First-principles data

ordered GaP$_{0.6}$As$_{0.4}$ [No. 8] by PET-OMat-S (machine-learned potential) => bulk modulus B 68 GPa
PbAl2ZrO6 [R32] by r2SCAN (remark: doubtful) => average electron effective mass 1.31 m_0
ordered W$_{0.5}$Mo$_{0.5}$O$_3$ [No. 38], at 3 GPa by PBEsol => calculated electronic band gap 1.29 eV
bcc Fe by rev-vdW-DF2 => atomic volume 11.1 Å³ per atom [expt.: volume 11.78 Å³/atom (diffraction)]
HgZn$_2$O$_3$ [No. 146], biaxial ε$_∥$ = +1.2%, (0001) plane by PBEsol => a 5.849 Å, c lattice constant 16.55 Å, ρ 7.708 g/cm³, average nearest-neighbor distance 2.015 Å, shortest Hg–X distance (X in the first shell) 2.195 Å, longest Hg bond length in the first coordination shell 2.294 Å
CuAlO$_2$ [No. 156], using the CuGaO$_2$ cell parameters by PBE => N(E) within ~0.2 eV of E$_F$ 0.367 states/eV per atom, average electron speed at the Fermi level 1.308 10⁵ m/s
y-Y$_2$Si$_2$O$_7$, +2% [100] uniaxial strain by PBE => average electron effective mass 0.49 m_0
ZrIr$_3$B$_2$ [No. 191] by SevenNet-l3i5 (machine-learned potential) => lowest optical phonon frequency at Γ (imaginary shown as negative) -26.73 1/cm